DFT results

When MgSnP2 (space group I-42d) is calculated with HSE06+D3, the calculated bandgap energy is 2.26 eV.
When Cd15CuSe16 (space group No. 229) is calculated with B3LYP, the magnetization M is 0.00 μB/atom.
We ran r²SCAN+rVV10 on V3Sr5O12F (space group No. 176) and found that its bulk elastic modulus is 80 GPa.
We ran HSE06 hybrid DFT on GaGdO3 (space group No. 62) and found that its calculated minimum direct band gap is 5.72 eV, its ρ is 8.14 g/cc and its energy relative to competing phases is 39 meV per atom.
We ran r2SCAN meta-GGA on η-Ni3Mo3C and found that its average volume per atom is 11.8 A^3/atom.
We ran r2SCAN meta-GGA on Ir7AlSr24O48 (space group No. 1) and found that its formation energy per atom is -2.33 eV/atom.
We ran r²SCAN+rVV10 on ordered Hf0.25Ti0.75 (space group No. 194) and found that its ρ is 7.26 g/cc, its energy relative to competing phases is 43 meV per atom, its cohesion energy is 5.33 eV/atom and its density of states at the Fermi level is 0.87 per eV per atom.
We ran r2SCAN meta-GGA on Ti2CH (space group No. 166) and found that its ρ is 4.55 g/cc, its energy relative to competing phases is 39 meV per atom, its cohesion energy is 5.60 eV/atom and its density of states at the Fermi level is 0.56 per eV per atom.
We ran r2SCAN meta-GGA on the (100) surface of NaSmO2 (space group I41/amd) and found that its γ_surf is 0.79 J m-2.
When CoMoTi4 (space group No. 65) is calculated with r2SCAN meta-GGA, the elongation of the equilibrium morphology is 1.02, the flatness of the equilibrium crystal shape is 1.15, the mean surface energy of the equilibrium morphology is 2.074 J m-2, the formation energy of a 5 nm nanoparticle is 0.136 eV/atom and the Wulff shape sphericity Ψ is 0.95.
We ran r2SCAN meta-GGA on the (311) surface of half-Heusler SnGaLi (space group No. 216) and found that its γ_surf is 0.89 J m-2.
We ran DFT (PBEsol) on Ni2NbSe3 (space group No. 11) and found that its bulk elastic modulus is 33 GPa.
We ran DFT (PBEsol) on ordered Hf1.5Zr0.5N (space group No. 12) and found that its ρ is 11.77 g/cc, its energy relative to competing phases is 26 meV per atom and its density of states at the Fermi level is 0.94 per eV per atom.
We ran r²SCAN+rVV10 on CdBaS2 (space group No. 62) and found that its formation energy per atom is -1.64 eV/atom.
We ran r2SCAN meta-GGA on PtLaGe (space group No. 109) and found that its shear modulus is 33 GPa and its tensile modulus is 90 GPa.
We ran r²SCAN+rVV10 on CdZnGe2P4 (space group I-4) and found that its magnetization M is 0.00 μB/atom.
We ran evGW0 from r²SCAN on LaBiO3 (space group R3c) and found that its E_g^dir (evGW₀) is 5.13 eV.
We ran r²SCAN+rVV10 on the (310) surface of Cs3Hg4 (space group C2/m) and found that its γ_surf is 0.27 J m-2.
When Ca2ZnTeS2 (space group Cmc21) is calculated with HSE06 hybrid DFT, the magnetization M is 0.00 μB/atom.
When NbHfO4 (space group No. 109) (start: r²SCAN) is calculated with spin-polarised G0W0 from r²SCAN, the lowest empty d level relative to the conduction band minimum (G0W0 on top of r²SCAN) is 0.00 eV.
When InF3 (space group No. 63) is calculated with DD-RSH-CAM with spin-orbit coupling, the calculated bandgap energy is 11.10 eV. Measurements on InF3 (R-3c) find a band gap of 8.2 eV.
When rocksalt HfN is calculated with r²SCANh, the formation energy per atom is -1.88 eV/atom. Measurements on HfN (Fm-3m) find a formation enthalpy of -374 kJ/mol (298 K).
When the (001) surface of MnCu2SiTe4 (space group No. 121) is calculated with r2SCAN meta-GGA, the DFT-r2SCAN adsorption energy of atomic hydrogen is 0.45 eV, the DFT-r2SCAN adsorption energy of atomic nitrogen is 2.15 eV and the r2SCAN-calculated ΔΔE_ads(H − N) is -1.70 eV.
We ran r2SCAN meta-GGA on the (101) surface of Th2Ge (space group No. 140) and found that its E_vac − E_F is 2.97 eV.